Calculated properties

With r2SCAN, we obtain for HfRhP (P-62m) (in the TaRhP lattice) a basal-plane resistivity due to electron-phonon scattering at 300 K of 152.2 μΩ cm, a ρph(300 K) along c of 130.4 μΩ cm, a λ of 0.676 and a mean free path of electrons at 300 K of 2.427 nm.

Calculations on MgPb2Sn3Te6 (C2/m) with PET-OMat-S (machine-learned potential) yield a Hill shear modulus of 19.68 GPa, a Young's modulus E in the Hill approximation of 50.08 GPa, a polycrystalline Poisson's ratio ν (Hill average) of 0.272, a polycrystalline P-wave velocity of 3.097 km s⁻¹, a vt (polycrystal) of 1.733 km s⁻¹ and a Debye temperature from elastic constants of 179.1 K.

Calculations on Mg4ClF7 (Pm) with PBEsol (remark: without LO-TO splitting) yield a top zone-centre optical mode of 521 cm-1.

With HSE06, we obtain for ilmenite-type LiNbO3 (R-3) a cell parameter a of 5.198 Å, a unit-cell edge length c of 14.29 Å, a density of 4.404 g/cc, a mean nearest-neighbour distance of 1.931 Å, a shortest Nb–neighbor distance in the first coordination shell of 1.875 Å and a distance from Nb to its farthest first-shell neighbor of 2.119 Å. When LiNbO3 (R-3) is measured, a = 5.212, c = 14.356 Å (diffraction). When LiNbO3 (point group 3m, R3c) is measured, the density is 4.7 g/cm³ (single crystal).

Calculations on Mg2Cd3S3Te2 (R3m) with DD-r2SCANH yield a computed band gap of 1.56 eV.

With HSE06, we obtain for VWCu2 (Cmmm) (in the VWIr2 lattice) a DOS near EF (about ±0.2 eV) of 0.731 states/eV per atom and a mean Fermi velocity ⟨vF⟩ of 3.558 10⁵ m/s.

Calculations on ZrCoPtZn (F-43m) with PBEsol yield a computed band gap of 0.00 eV.

Calculations on NbSnPtS6 (P3m1) with r2SCAN (remark: doubtful: it includes the strain energy of another functional's geometry) yield a ΔEf of -0.68 eV/atom.

Calculations on MgAuZn2Se4 (I-42m) with r2SCAN yield a DOS near EF (about ±0.2 eV) of 0.599 states/eV per atom.

Calculations on CaScCu2Ge2 (P-3m1) with MACE-MPA-0 (machine-learned potential) yield a V/N of 18.6 A^3/atom.

With r2SCAN, we obtain for orthorhombic NiGe (Pnma) (+1% uniaxial strain along [001]) (remark: without LO-TO splitting) a top zone-centre optical mode of 278 cm-1.

With HSE06, we obtain for CaY2P (R-3m) a DOS near EF (about ±0.2 eV) of 0.746 states/eV per atom and a mean Fermi velocity ⟨vF⟩ of 2.752 10⁵ m/s.

With PBEsol, we obtain for Pd2InF8 (C2/m) (+1% [010] uniaxial strain, lateral dimensions fixed) a computed band gap of 0.00 eV.

With HISS, we obtain for BaCdPH (P63mc) a computed band gap of 1.87 eV.

With LDA, we obtain for CoAl2 (P4/mmm) an incompressibility of 139 GPa.

Calculations on Hg2Cd2Se3Te (Pm) with r2SCAN yield a lowest ω_opt(Γ) (< 0 if imaginary) of 18.40 cm-1.

Calculations on Rb6OTe2 (P-3m1) with LDA yield a computed band gap of 1.25 eV.

With PBEsol, we obtain for HfSiO4 (I41/amd) (+1.5% shear strain between [110] and [001]) a lowest ω_opt(Γ) (< 0 if imaginary) of 134.8 cm-1, an average lattice thermal conductivity at 300 K of 18.97 W m⁻¹ K⁻¹, a κ_lat ⊥ c at 300 K of 18.42 W m⁻¹ K⁻¹, a c-axis κ_lat at 300 K of 20.07 W m⁻¹ K⁻¹ and an orientation-averaged phonon thermal conductivity at 300 K for isotopically pure material of 19.08 W m⁻¹ K⁻¹. Experiment gives unstrained HfSiO4 (I41/amd) a thermal conductivity of 13.3 W/(m K) (polycrystal, 97.6% dense, 303 K, laser flash and hot disk) and a thermal conductivity of 11 W/(m K) (polycrystal, 295 K).

Calculations on CH2P4 (P1) with rVV10 yield a ΔEf of 0.21 eV/atom.

Calculations on ZrV5C6 (P4/mmm) with LDA (remark: doubtful: it includes the strain energy of another functional's geometry) yield a ΔEf of -0.46 eV/atom.

Calculations on KCdPO4 (I-4) with MACE-MPA-0+D3(BJ) (machine-learned potential) yield an incompressibility of 46 GPa.

Calculations on NaFeO3 (R-3) with r2SCANh yield a computed band gap of 2.42 eV.

Calculations on Ag3Al2GaO6 (C2/m) with r2SCAN+D3(BJ) yield a V/N of 11.2 A^3/atom.

With r2SCAN, we obtain for ordered In0.5Ga0.5N (R-3m) (at p = 1.5 GPa) a cell parameter a of 3.136 Å, a unit-cell edge length c of 15.44 Å, a density of 8.053 g/cc, a mean nearest-neighbour distance of 2.188 Å, a shortest In–neighbor distance in the first coordination shell of 2.293 Å and a distance from In to its farthest first-shell neighbor of 2.293 Å.